DFT results

HSE06+D3 gives PbBi2S4 (space group Pnma) a calculated minimum direct energy gap of 1.68 eV.
optB88-vdW predicts that 1T-GeI2 has an a-axis lattice constant of 4.268 angstrom and a lattice constant c of 6.916 angstrom. As measured, it has a = 4.249, c = 6.833 Å (hexagonal, single crystal).
vdW-DF2 predicts that mixed-valence perovskite AuCsI3 has a mean atomic volume of 47 Å³/atom. Measurements on it find a volume of 41.49 Å³/atom (297 K, diffraction).
PBE0 predicts that rhombohedral CsIO3 (space group R3m) (r2SCAN-optimized structure) has a calculated minimum direct energy gap of 5.03 eV. As measured, it has a band gap of 4.2 eV (powder).
LAK predicts that beta-Mo2N has an a-axis lattice constant of 4.305 angstrom and a lattice constant c of 7.964 angstrom. Measurements on Mo2N (I41/amd) find a = 4.2, c = 8.01 Å (tetragonal).
AM05 predicts that triclinic Ag2KSbS3 (space group P-1) has an a-axis lattice constant of 6.734 angstrom, a lattice parameter b of 9.402 angstrom, a lattice constant c of 10.914 angstrom, an angle between the b and c axes of 91.32 °, a unit-cell angle β of 92.56 ° and a γ of 90.12 °.
r²SCAN+rVV10 with independent particles and G0W0's gap gives CsCl-type CsI (space group Pm-3m) (at the r2SCAN+rVV10 geometry) an ε_inf of 3.06. When it is measured, the electronic permittivity is 3.09 (CsCl type).
optB86b-vdW predicts that SrMg3SiN4 (space group I41/a) has a mean atomic volume of 13 Å³/atom. Experiment gives SrMg3SiN4 (I41/a) a volume of 12.40 Å³/atom (293 K, diffraction).